Computed values

| Formula | Symmetry | Method | Remark | Energy of formation [eV/atom] | experiment |
|---|---|---|---|---|---|
| VCu | P4/mmm, tetragonal | optB86b-vdW | - | 0.1 | - |
| rhombohedral lanthanum iron oxide | - | vdW-DF2 | doubtful | -2.7 | LaFeO3 (Pnma): formation enthalpy -1351 kJ/mol (compiled experimental thermochemistry) |
| YNi3Cu2 | P6/mmm, hexagonal | r2SCAN | - | -0.3 | - |
| Au2SnSb | R-3m, rhombohedral | rMS-RPBEl | - | -0.1 | - |
| ZrRhPdAl | F-43m | PBEsol | - | -0.9 | - |
| NbV2Au9 | P-3m1 | r2SCAN | - | 0.1 | - |
| Si3Ge2Sn | P3m1, trigonal | LDA | - | 0.1 | - |
| Al5NP3As | Imm2 | r2SCAN | - | -0.7 | - |
| 6R-plumbous iodide | R-3m, rhombohedral | HSE06 | doubtful: it includes the strain energy of another functional's geometry | -0.8 | PbI2 (CdI2 type, P-3m1): formation enthalpy -41.85 kcal/mol, or -0.6049 eV/atom (298 K) |
| V2AgGa | P4/mmm, tetragonal | MS-PBEl | - | 0.0 | - |
| Ni6HfAl | P-6m2, hexagonal | TM | - | -0.4 | - |
| InSnAs | F-43m, cubic | PET-OMat-S (machine-learned potential) | - | 0.2 | - |
| RbBaP | P63/mmc, hexagonal | GAM | - | -0.3 | - |
| La2Ru2GeSi | P4mm | LDA | - | -0.7 | - |
| AlIn2BNP3 | Cm | MACE-MPA-0 (machine-learned potential) | - | -0.2 | - |
| BaRhCu2 | R-3m, rhombohedral | MACE-MPA-0 (machine-learned potential) | - | -0.1 | - |